Computed values

rhombohedral BaTiO3 (R3m), +1.5% biaxial strain in the (0001) plane / PET-MAD-S 1.6+D3(BJ) (machine-learned potential) / strain energy Es: 5.401 meV per atom / average of the two in-plane principal stresses (tension taken as positive): 4.322 GPa
NaZn4As3 (#123) / DFT-r2SCAN / mean atomic volume: 20.7 Å³/atom [experimental value: NaZn4As3 (R-3m): volume = 20.61 Å³/atom (200 K, diffraction)]
MoNb2N3 (#189) / DFT-PBE / density of electronic states g(E) within roughly 0.4 eV on either side of the Fermi level: 0.358 states/eV per atom
YSc2In3N6 (P4mm), P4mm order with 0% unlike pairs / DFT-PBEsol / mean atomic volume: 12.5 Å³/atom
ordered Al0.75In0.25N (#215), ordered, space group P-42m / SCAN / energy relative to the ordered P-43m structure: 0.000 meV per atom
AlGaO3 (#161), ε_biax = +3.6% in the (0001) plane / DFT-PBE / effective mass of electrons: 0.28 mₑ
TaVRe (#74) / DFT-PBEsol / unit cell dimension a: 5.029 Å / length of lattice vector b: 5.146 Å / c: 7.113 Å / volumetric mass density: 15.09 g cm⁻³ / ⟨dNN⟩: 2.663 Å / distance from rhenium to the closest atom in its first coordination shell: 2.529 Å
seifertite (SiO2) (#60) / DFT-PBEsol / shear sound speed (polycrystalline): 7.149 km/s / Debye characteristic temperature from elastic data: 1191 K [experimental value: SiO2 (amorphous): transverse speed of sound = 3700 m/s, or 3.7 km/s; SiO2 (hexagonal, P3121): Debye temperature = 602 K (from elastic constants, from elastic data)]